crystal	space group	functional	V/N [Å³ per atom]	experiment
AlCrF6 (aluminum chromium fluoride)	Imma, orthorhombic	DFT (r2SCAN)	15.1	-
Ac-Au-In compound Ac2Au2In	P4/mbm, tetragonal	DFT (r2SCAN)	29.3	-
Sr2SiS4	Fd-3m	r2SCAN+rVV10	25.0	-
vanadium phosphorus trisulfide (VPS3)	C2/m, monoclinic	DFT (r2SCAN)	20.3	-
Rb2Cr3O6	P-31m	r2SCAN+U	13.7	-
Cs2KSb (cesium potassium antimonide)	Fm-3m, cubic	r2SCAN+rVV10	45.6	-
Rb2HgPdCl6 (rubidium mercury palladium chloride)	I4/mmm, tetragonal	HSEsol	28.5	-
lithium disilicate (Li2Si2O5)	P1, triclinic	DFT-PBEsol	12.3	Li2Si2O5 (Ccc2): volume = 11.23 Å³/atom (293 K, diffraction)